MgCd₂S₃ (P6₃mc, No. 186), +2% biaxial strain in the (10-10) plane, other dimensions held
functional: r²SCAN
energy relative to the unstrained cell: 7.219 meV/atom
mean in-plane stress, positive in tension: 2.484 GPa

CsGaRe2O6 (P4/mmm), +2.25% shear strain between [100] and [001]
functional: GGA-PBEsol
remark: doubtful: the run may have ended in a false, metastable or unconverged electronic or spin state
spin polarisation near the Fermi level: -8.37 %
largest spin moment on one atom: 0.030 μB

Mg₃ZnO₄ (Imm2, No. 44), +2% uniaxial strain along [100], other dimensions held
functional: GGA-PBE
remark: without LO-TO splitting
highest zone-center phonon: 527 cm-1

TiIrO₄ (I4̄m2, No. 119), -1% uniaxial strain along [110]
functional: LDA
calculated band gap: 0.00 eV

2H-Au, -0.8% biaxial strain in the (11-20) plane
functional: r²SCAN
density of states within about 0.2 eV of the Fermi level: 0.298 states/eV per atom
mean Fermi velocity: 13.14 10⁵ m/s

orthorhombic MgGeN2 (Pna21), -2.25% biaxial strain in the (001) plane
functional: GGA-PBE
remark: without LO-TO splitting
highest zone-center phonon: 763 cm-1

wurtzite GaN
functional: LDA
shear modulus (Hill average): 113.3 GPa
Young's modulus (Hill average): 286.8 GPa
elastic constant C11: 367.2 GPa
elastic constant C12: 139.1 GPa
elastic constant C13: 101.3 GPa
experiment: shear modulus 118 GPa, Young's modulus 305 GPa (hexagonal, Voigt average of measured single-crystal stiffnesses), C11 390 GPa (298 K), C12 145 GPa (298 K), C13 106 GPa (single crystal, 300 K)

SnPtS₄ (P2/m, No. 10)
functional: PBE+D3(BJ)
remark: without LO-TO splitting
highest zone-center phonon: 333 cm-1